First-principles data

formula & space group & case & experimental value & method & remark & result \\
\hline
orthorhombic Ca$_{2}$PtZn & #38 & - & - & DFT (r2SCAN) & - & electron-phonon coupling strength λ 0.261; electron mean free path at 300 K 10.48 nm \\
TiO2 & Pna21 & - & TiO2 (rutile, P42/mnm): highest zone-centre phonon = 826 cm⁻¹ (B2g, highest Raman-active mode) & AM05 & without LO-TO splitting & highest phonon wavenumber at q = 0 (without LO–TO splitting) 1000 1/cm \\
hexagonal WN & #187 & shear strain of +1.5% between the [0001] and [1-100] directions & - & optB86b-vdW & - & density of states within about 0.2 eV of the Fermi energy 0.514 states/eV per atom; mean magnitude of the group velocity on the Fermi surface 7.053 10⁵ m/s; strain-induced change in total energy 0.871 meV/atom; τ$_{shear}$ 1.876 GPa \\
tetragonal Mn$_{4}$Pt$_{3}$Ni & #123 & - & - & DFT (r2SCAN) & - & theoretical band gap E$_{g}$ 0.0 eV \\
tetragonal ordered Sn$_{0.8}$Ge$_{0.2}$S & #79 & - & - & DD-RSH-CAM & - & theoretical smallest direct gap 0.608 eV \\
tetragonal Ta$_{2}$MoNi & #123 & - & - & EAM (force field) & - & volume 15 Å³/atom \\
tetragonal KTiF$_{2}$Cl$_{2}$ & #123 & - & - & r2SCAN-L & - & volume 21 Å³/atom \\
trigonal BaSrPd$_{2}$Ga$_{2}$ & #164 & - & - & DFT (LDA) & doubtful: it relaxed to a cell whose proportions differ from the given one's by over 8% & volume 24 Å³/atom \\
In2CoNiSb2 & R3m & - & - & hybrid DFT (HSE06) & - & formation energy from the elements -0.1 eV/atom \\
rhombohedral PdPbF$_{6}$ & #148 & (0001)-plane biaxial strain: +2% & - & DFT (r2SCAN) & - & theoretical band gap E$_{g}$ 2.0 eV \\
gamma-TeO2 & P212121 & -2.4% uniaxial strain along [100] & TeO2 (P212121): a = 4.351, b = 4.898, c = 8.576 Å (diffraction, on the paper's own axes); unstrained TeO2 (paratellurite, P41212): density = 6 g/cm³ (293 K) & DFT (r2SCAN) & - & unit-cell parameter a 4.327 Å; unit-cell parameter b 4.891 Å; unit cell dimension c 8.815 Å; D$_{calc}$ 5.683 g/cm³; mean nearest-neighbor separation 1.876 Å; shortest bond length from Te to its first coordination sphere 1.858 Å \\
YRhH6 & R-3m & - & - & PET-MAD-S 1.6 (machine-learned potential) & - & volume 8 Å³/atom \\